Computed values

PtNiGa2 in P4/mmm, -1.2% (001) biaxial strain by DFT-PBE → density of states N(E) averaged over approximately EF ± 0.2 eV 0.452 states/eV per atom
Fe2P-type MnFeP by AM05 → density of states N(E) averaged over approximately EF ± 0.2 eV 0.682 states/eV per atom, spin polarization P close to the Fermi level -73.40 %, maximum spin magnetic moment on a single atom 2.728 μB [expt.: MnFeP (Pnma): ordered moment 2.6 μB (for Mn)]
NiW in P4/mmm by DFT-PBE → density of states N(E) averaged over approximately EF ± 0.2 eV 0.917 states/eV per atom, ⟨vF⟩ 4.092 10⁵ m/s, G_VRH 103.7 GPa, modulus of elasticity (Hill average) 274.8 GPa, elastic tensor component C11 484.7 GPa, elastic tensor component C12 123.7 GPa
Ni4N in P-43m, +1% (001) biaxial strain by LAK → density of states N(E) averaged over approximately EF ± 0.2 eV 0.831 states/eV per atom
CaAlMn2Bi4 in Pmm2, keeping the CaMgMn2Bi4 lattice by DFT (LDA) (remark: doubtful) → density of states N(E) averaged over approximately EF ± 0.2 eV 0.721 states/eV per atom
Al2GaSbAs2 in Immm, pressure: 2 GPa by DFT-PBEsol → density of states N(E) averaged over approximately EF ± 0.2 eV 0.385 states/eV per atom
AgZn in P4/mmm, [110]–[001] shear strain: +3% by DFT-PBE → density of states N(E) averaged over approximately EF ± 0.2 eV 0.253 states/eV per atom, ⟨vF⟩ 14.10 10⁵ m/s, E(ε) − E(0) 2.431 meV atom⁻¹, shear stress τ 1.567 GPa
NiAs-type CrAs by DFT-PBE → density of states N(E) averaged over approximately EF ± 0.2 eV 0.539 states/eV per atom, ⟨vF⟩ 4.294 10⁵ m/s, spin polarization P close to the Fermi level 21.78 %, maximum spin magnetic moment on a single atom 2.752 μB [expt.: CrAs (MnP type, Pnma): ordered moment 1.67 μB (for Cr, double helix)]